DFT results

SrBa3F8 (Pm-3m) by GGA-PBE (remark: doubtful: it includes the strain energy of another functional's geometry) → formation energy -3.87 eV per atom
Al4GaInN6 (P3m1), neutral V_N (site 1 of 6), 36-atom cell by GGA-PBE → mean outward shift of the defect site's first shell of neighbours -0.021 Å, largest shift of a host atom 0.360 Å
ZnMgO2 (Pmn21) by PBE+D3(BJ) → calculated widest gap near the Fermi level 1.725 eV, calculated gap between filled and empty levels 1.725 eV; vs expt.: ZnMgO2 (alloy, P63mc): band gap = 4.5 eV (film)
Ta2O5(0 1 0) surface (Pmmn), 13.0 Å film by r²SCAN → ionization energy 5.86 eV
MgCoO2 (Pmn21), neutral Co-on-Mg antisite, 32-atom cell by GGA-PBE (remark: not the ground state) → calculated widest gap near the Fermi level 0.306 eV, calculated gap between filled and empty levels 0.306 eV
SnGe2O6 (C2) by GGA-PBEsol → shear modulus (Hill average) 13.60 GPa, Young's modulus (Hill average) 35.13 GPa, highest zone-centre vibration of the computed cell 859.6 cm⁻¹, energy of mixing from GeO2 and SnO2 in the P3221 structure -6.847 meV/atom, Poisson's ratio (Hill average) 0.292, longitudinal speed of sound in a polycrystal 3.197 km/s
Cu2Sb, (001) film, about 12 Å thick, with Sn for the outermost Sb by optB88-vdW → work function 4.38 eV
MoNbSe3Te (P3m1), Sc_Nb, 1 in 4 by MACE-MPA-0 (machine-learned potential) (remark: doubtful: it includes the strain energy of another functional's geometry) → substitution energy -0.83 eV
SnS(0 1 0) surface (Pnma), 4.0 Å film by LDA → electron affinity 4.16 eV; vs expt.: SnS (Pnma): electron affinity = 3.65 eV (single crystal, 300 K, XPS and IPES)
Al3PAs2 (Cc), (010) surface, 6.0 Å film by HSE06@PBE → calculated smallest direct gap 0.854 eV
Cd2SSe (P-4m2), P_S, under +3% of biaxial strain in the (001) plane, 1 in 8 by PBE+D3(BJ) (remark: doubtful: it includes the strain energy of another functional's geometry) → substitution energy 2.38 eV
GaInSeTe (R3m), sheet, 1 layer by LDA → cleavage energy 0.18 J/m²
MoW2Nb(0 1 0) surface (Cmm2), 4.5 Å film by revPBE → work function 4.40 eV
FeCo (R-3m) by GGA-PBEsol → lattice constant a 2.493 Å, lattice constant c 12.10 Å, density 8.780 g/cm³, mean distance to the nearest neighbour 2.477 Å, shortest distance between two atoms 2.477 Å; vs expt.: FeCo (wairauite, Pm-3m): density = 8.23 g/cm³ (calculated from X-ray cell)
CoS2 (Pa-3), P_S, 1 in 16 by GGA-PBEsol → lattice constant a 5.387 Å, mean distance from the doped site to its 4 nearest neighbours 2.226 Å, change in volume per atom -0.636 %
Ge7Si5 (P3m1) by MACE-MPA-0 (machine-learned potential) → elastic constant C44 40.86 GPa, Poisson's ratio (Hill average) 0.250, Vickers hardness (empirical estimate) 7.143 GPa
In4TeSe2S (Cm) by PBE+D3(BJ) → volume 29.7 Å³ per atom
AuTlP2 (R3m), neutral P_Tl, 28-atom cell, from the pure elements by r2SCAN+rVV10 (remark: doubtful: it includes the strain energy of another functional's geometry) → formation energy -1.77 eV
AlN (Fm-3m) by PBE0@PBE → calculated widest gap near the Fermi level 6.692 eV, calculated gap between filled and empty levels 6.692 eV; vs expt.: AlN (adamantine, P63mc): band gap = 6.2 eV (300 K)
Ga4Al2P3As3 (Cm) by SevenNet-0 (machine-learned potential) → formation energy -0.45 eV per atom
Sn2SiGe7C10 (C2) by r²SCAN → mean distance from Si to its 4 nearest neighbours 1.916 Å, mean distance from Ge to its 4 nearest neighbours 1.993 Å
GaAgCa2 (Amm2) by GGA-PBE → density of states within about 0.2 eV of the Fermi level 0.811 states/eV per atom, mean Fermi velocity 4.081 10⁵ m/s
SnTi2GeO8 (P-1) by MACE-MPA-0 (machine-learned potential) (remark: doubtful: the cell and its end members may not have kept one structure) → energy of mixing from Sn3GeO8 and Ti3GeO8 in the C2/m structure 23.95 meV/atom
calcite-type GaBO3 (R-3c), Sn substituting for B, 1 in 8 by PET-OMat-S (machine-learned potential) → substitution energy 5.49 eV
MoSTe (R3m), sheet, 2 layers by r²SCAN (remark: doubtful) → electron affinity 3.31 eV
Si5GeP6, sheet by GGA-PBEsol → ionization energy 5.69 eV
Ni2Cu3Au3 (P2/m) by LDA (remark: doubtful: the average over energy may be far from the value at the Fermi level itself, and can even change the other way) → density of states within about 0.4 eV of the Fermi level 0.600 states/eV per atom
NbSiC2 (R3m), neutral V_C (next to 1 Nb and 3 Si), 28-atom cell, from the pure elements by LAK (remark: doubtful: it includes the strain energy of another functional's geometry) → formation energy 1.35 eV
w-BN(10-10) surface, 6.6 Å film by GGA-PBE → electron affinity 1.26 eV; vs expt.: BN (cubic, F-43m): electron affinity = -0.3 eV
Si2CGe (P3m1), Ga_Si (3-fold site), 1 in 18 by r²SCAN → lattice constant a 3.451 Å, lattice constant c 5.920 Å, mean distance from the doped site to its 3 nearest neighbours 2.217 Å, change in volume per atom 0.442 %
NiPd(0 0 1) surface (Pmmn), 21.6 Å film by EAM (force field) → surface energy 1.76 J/m²
Janus SnSSe (P3m1), As_S, 1 in 9 by LDA (remark: doubtful: it includes the strain energy of another functional's geometry) → substitution energy 1.48 eV